DFT results

In experiments on PbTe (Fm-3m), the volume is 33.60 Å³/atom (diffraction). With PBEsol, we obtain for altaite (PbTe) a mean atomic volume of 33.2 Å³ per atom.
Calculations on orthorhombic Ni$_{12}$Al$_2$BiSb [Fmm2, #42] with MACE-MPA-0 (machine-learned potential) yield a mean atomic volume of 12.3 Å³ per atom.
Calculations on monoclinic Li$_2$CoTiO$_4$ [C2/m, #12] with PBE yield a mean atomic volume of 9.2 Å³ per atom.
Calculations on HfTiAs2Br2 [Pm] with PBE+D3(BJ) yield a mean atomic volume of 23.6 Å³ per atom.
Calculations on LuBiAl2O6 [R3] with r²SCAN yield a mean atomic volume of 10.5 Å³ per atom.
Experimentally, VO2 (P42/mnm) has a volume of 9.77 Å³/atom (diffraction). With PET-OMat-S (machine-learned potential), we obtain for rutile VO2 [P42/mnm] (remark: doubtful: it relaxed to a cell whose proportions differ from the given one's by over 8%) a mean atomic volume of 10.3 Å³ per atom.
Calculations on orthorhombic Cd$_4$Se$_3$Te [Amm2, #38] with Stillinger-Weber (force field) yield a mean atomic volume of 29.2 Å³ per atom.
Calculations on rhombohedral SbBN$_2$ [R3m, #160] with MACE-MPA-0 (machine-learned potential) yield a mean atomic volume of 10.8 Å³ per atom.